Calculated properties

## A15 Mo3Sn [No. 223]
PBEsol+DMFT results
largest lasting moment of a d shell in the paramagnet: 0.092 μB
largest instantaneous moment of a d shell: 1.768 μB
mass enhancement of the quasiparticles: 1.120

## RbMnP [No. 129]
HSE12s results
density of states within about 0.2 eV of the Fermi level: 0.274 states/eV per atom
spin polarisation near the Fermi level: -24.22 %
largest spin moment on one atom: 4.162 μB
observed: ordered moment 3.87 μB (powder, for Mn, 12.5 K, neutron diffraction)

## Na4H4Cl5F3 [No. 8]
r²SCAN+D3(BJ) results
remark: doubtful: it includes the strain energy of another functional's geometry
formation energy: -1.74 eV/atom

## Sc3Ni4Ge4 [No. 71], point defect As_{Ge} (9-fold site), 1 in 12
r2SCAN results
substitution energy: -0.80 eV

## Sc4Ir2Rh [No. 166]
HSE12s results
density of states within about 0.2 eV of the Fermi level: 0.555 states/eV per atom

## ZrNbW4 [No. 216], point defect Ta_{Zr}, 1 in 4
BLYP results
density of states within about 0.4 eV of the Fermi level: 0.776 states/eV per atom

## (10-11)-oriented Ta2W surface [No. 164], 9.2 Å film
r2SCAN results
mean distance to the nearest neighbour: 2.673 Å
distance between the film's outermost nuclei: 8.221 Å
shortest distance between two atoms: 2.592 Å

## HfW3Pd4Si4 [No. 6]
SevenNet-0 (machine-learned potential) results
volume: 14.9 Å³/atom

## MoIrAl, (001) surface slab, about 11 Å thick ({10-10} on the underlying hexagonal axes)
HISS results
work function: 5.10 eV

## ordered Ta1.5Nb0.5VC3 [No. 156], point defect Mn_{V} (site 2 of 2), 1 in 8
PBEsol results
remark: doubtful: the cells may differ in a second way, such as a distortion that only some of them made, so their differences needn't come from the stated change
density of states within about 0.4 eV of the Fermi level: 0.408 states/eV per atom

## (100)-oriented PbTe3 surface [No. 129], 6.7 Å film
r2SCAN results
mean distance to the nearest neighbour: 3.039 Å
distance between the film's outermost nuclei: 4.524 Å
shortest distance between two atoms: 3.001 Å

## TiFeP [P-62m]
BLYP results
remark: doubtful: it includes the strain energy of another functional's geometry
formation energy: -0.81 eV/atom

## Cd4Zn2Se5Te [No. 8], point defect V_{Zn}⁰ (next to 2 Se and 2 Te), 36-atom cell, from the pure elements
r²SCAN+D4 results
remark: doubtful: it includes the strain energy of another functional's geometry
formation energy: 3.32 eV

## CaPtSiGe2 [No. 107]
r²SCAN+SOC results
density of states within about 0.4 eV of the Fermi level: 0.290 states/eV per atom

## (100)-oriented LaRuIrP2 surface [No. 129], 6.3 Å film
PET-OMAD-S (machine-learned potential) results
surface energy: 1.40 J/m2

## sodium permanganate [No. 14], point defect Re_{Mn}, 1 in 4
DD-RSH-CAM results
calculated widest gap near the Fermi level: 6.025 eV
calculated gap between filled and empty levels: 6.025 eV

## Pt2Ni12Si7 [No. 174], point defect V_{Pt}⁰ (site 2 of 2), 42-atom cell
HSE06 results
density of states within about 0.4 eV of the Fermi level: 0.275 states/eV per atom

## RuRhZnSn [No. 216], point defect V_{Sn}⁰, 32-atom cell, from the pure elements
PBEsol results
remark: doubtful
formation energy: 4.34 eV

## HfTa3C2As2 [P3m1]
PET-OMat-S (machine-learned potential) results
volume: 14.7 Å³/atom

## CoPt2 [No. 139], point defect Pd_{Pt}, 1 in 18
r2SCAN results
density of states within about 0.4 eV of the Fermi level: 0.757 states/eV per atom
spin polarisation near the Fermi level: -48.40 %
net spin moment of the cell: 24.95 μB
largest spin moment on one atom: 2.249 μB

## (110)-oriented VGeO4 surface [No. 109], 4.4 Å film
LDA+U results
calculated band gap: 1.24 eV

## NbMo3S7Se [Cm]
BEEF-vdW results
density of states within about 0.4 eV of the Fermi level: 0.311 states/eV per atom

## InSb2O4Br [P4/mmm], I substituting for Br, 1 in 4
r2SCAN results
substitution energy: 0.75 eV

## ordered ScTe0.5S0.5 [No. 194], point defect V_{Sc}⁰, 32-atom cell
PBEsol results
density of states within about 0.4 eV of the Fermi level: 0.400 states/eV per atom

## (100)-oriented tricobalt boride surface [No. 62], 10.2 Å film
PBEsol results
work function: 4.82 eV

## ScCoPt2 [No. 123]
MACE-MPA-0 (machine-learned potential) results
elastic constant C44: 109.2 GPa
Poisson's ratio (Hill average): 0.305
longitudinal speed of sound in a polycrystal: 4.716 km/s
transverse speed of sound in a polycrystal: 2.498 km/s
elastic Debye temperature: 335.7 K

## ordered NbAs0.5P0.5 [No. 1]
r²SCAN+rVV10 results
calculated gap between filled and empty levels: 0.000 eV

## CaMgNi2In4 [Amm2], Cd substituting for Ca, 1 in 4
HSE06 results
substitution energy: 1.42 eV

## WMo4Si3 [I4/mcm]
PET-OMat-S (machine-learned potential) results
remark: without LO-TO splitting
highest zone-center phonon: 454 cm-1

## Ti8Al3 [No. 12], point defect Ga_{Al} (next to 12 Ti), 1 in 9
PBEsol results
substitution energy: -0.34 eV

## SrZn4Si3 [P4/mmm], neutral Zn vacancy, 32-atom cell
PBEsol results
density of states within about 0.4 eV of the Fermi level: 0.247 states/eV per atom

## SrCu2Al3 [No. 63], point defect Cu_{i}⁰, 24-atom cell, from the pure elements
r²SCAN+SOC results
remark: doubtful: it includes the strain energy of another functional's geometry
formation energy: 1.68 eV